Simulation summary

Calculations on CuNaK₃Cl₆ [R3̄m] with SCAN yield a net moment of 0.1 μB/atom. With HSE, we obtain for Zr₃HfO₈ [Pm] a computed band gap of 6.0 eV. Calculations on a sheet of GeSb₂Te₄ (uniaxially strained by +1% along a shortest lattice vector) with RPBE yield an electron affinity of 3.9 eV. With optB86b-vdW, we obtain for a sheet of WTe₂ (ε_biax = -0.5% in plane) an energy relative to the unstrained cell of 0.663 meV/atom and a mean in-plane stress, positive in tension of -0.563 N/m. With r²SCAN+rVV10, we obtain for ScBN₂ [P3̄m1] an energy of formation of -0.2 eV/atom. Calculations on CuAgCl₂ [P4/mmm] with SevenNet-l3i5 (machine-learned potential) yield a volume of 20 Å³/atom. Experimentally, GaN (P63mc) has a volume of 11.52 Å³/atom (diffraction). Calculations on wurtzite GaN [P63mc] with SCAN yield a volume of 11 Å³/atom. With MACE-MPA-0 (machine-learned potential), we obtain for Pt₂MoTa [Pmm2] a lowest optical phonon at the zone centre (negative if imaginary) of 56.77 cm⁻¹. With r²SCAN, we obtain for BiCs₃ [P6₃/mmc] a volume of 55 Å³/atom. With LDA, we obtain for TiGeSi₂N₄O₂ [P1] a computed band gap of 2.4 eV. In the lab, La2O3 (P-3m1) shows a band gap of 6.0 eV (approximate). With r²SCANh+D4, we obtain for hexagonal La2O3 [P-3m1] a computed band gap of 5.1 eV. With rev-vdW-DF2, we obtain for MnNiP2S6 [C2] a lattice constant a of 5.884 Å, a lattice constant b of 10.20 Å, a lattice constant c of 6.614 Å, a density of 3.220 g/cm³, a mean distance to the nearest neighbour of 2.135 Å and a β of the conventional cell of 107.0 °. Calculations on NbTaP₂ [Imm2] (+0.8% biaxial strain parallel to (001)) with revPBE yield a computed band gap of 0.0 eV. Calculations on GaLiSe₂ [P6̄m2] with PBE+D3(BJ) yield a density of states within about 0.2 eV of the Fermi level of 0.479 states/eV per atom. Calculations on GaAlAsP [Pmm2] (-1.2% biaxial strain parallel to (010)) with PBE+D3(BJ) yield a hole mass (harmonic mean over directions) of 0.229 m_e. With GGA-PBEsol, we obtain for V₃In₃N₈ [Pm] a volume of 15 Å³/atom. With GGA-PBEsol, we obtain for Ta₂CN [P6̄m2] a volume of 11 Å³/atom. Calculations on wurtzite MgSe [P6₃mc] with GGA-PBE yield a volume of 27 Å³/atom. Calculations on alpha-NiS ((0001) biaxial strain, ε_∥ = +3.6%, ε_⊥ = 0) with r²SCAN yield a lowest optical phonon at the zone centre (negative if imaginary) of 52.41 cm⁻¹. Calculations on MoCr₂TaCN₃ [P3m1] with SevenNet-l3i5 (machine-learned potential) yield a volume of 10 Å³/atom. With LDA, we obtain for HgCdSSe [P3m1] ((0001) biaxial strain, ε_∥ = +2%, ε_⊥ = 0) a lowest optical phonon at the zone centre (negative if imaginary) of 31.63 cm⁻¹. Calculations on Ga₄N₂PAs [Imm2] with LDA yield a volume of 19 Å³/atom. With GGA-PBEsol, we obtain for CsCl-type YMg a density of states within about 0.2 eV of the Fermi level of 1.273 states/eV per atom and a mean Fermi velocity of 2.983 10⁵ m/s. Calculations on Ni₄CoSi₁₀ [Immm] (-1% biaxial strain parallel to (100)) with GGA-PBEsol yield a longest distance from Ni to its first shell of neighbours of 2.327 Å and a strain normal to the (100) plane of 0.876 %. Calculations on TaOTe [Pmn2₁] with GGA-PBE yield a density of states within about 0.2 eV of the Fermi level of 0.615 states/eV per atom. With HSE06@PBE, we obtain for Ba₂SiN₂Cl₂ [C2/m] (at a pressure of 2 GPa) a computed band gap of 3.9 eV. With PET-OMat-S (machine-learned potential), we obtain for InScGa₂O₆ [R3] ((0001) biaxial strain, ε_∥ = -3%, ε_⊥ = 0) an energy relative to the unstrained cell of 30.77 meV/atom and a mean in-plane stress, positive in tension of -15.51 GPa. With rev-vdW-DF2, we obtain for WAsI [P6̄m2] an energy of formation of 0.3 eV/atom. Calculations on Zr₂HfPb₃O₉ [Cmmm] with r²SCAN yield a volume of 14 Å³/atom. With GLLB-SC, we obtain for GeSi₃O₈ [C2/m] (+1% biaxial strain parallel to (010)) a computed band gap of 6.4 eV. Calculations on In₅P₄As [R3m] with LAK yield a hole mass (harmonic mean over directions) of 0.202 m_e. With GGA-PBE, we obtain for MgScAlO4 [R3m] (+0.5% biaxial strain in the (0001) plane) a strain normal to the (0001) plane of -0.428 %.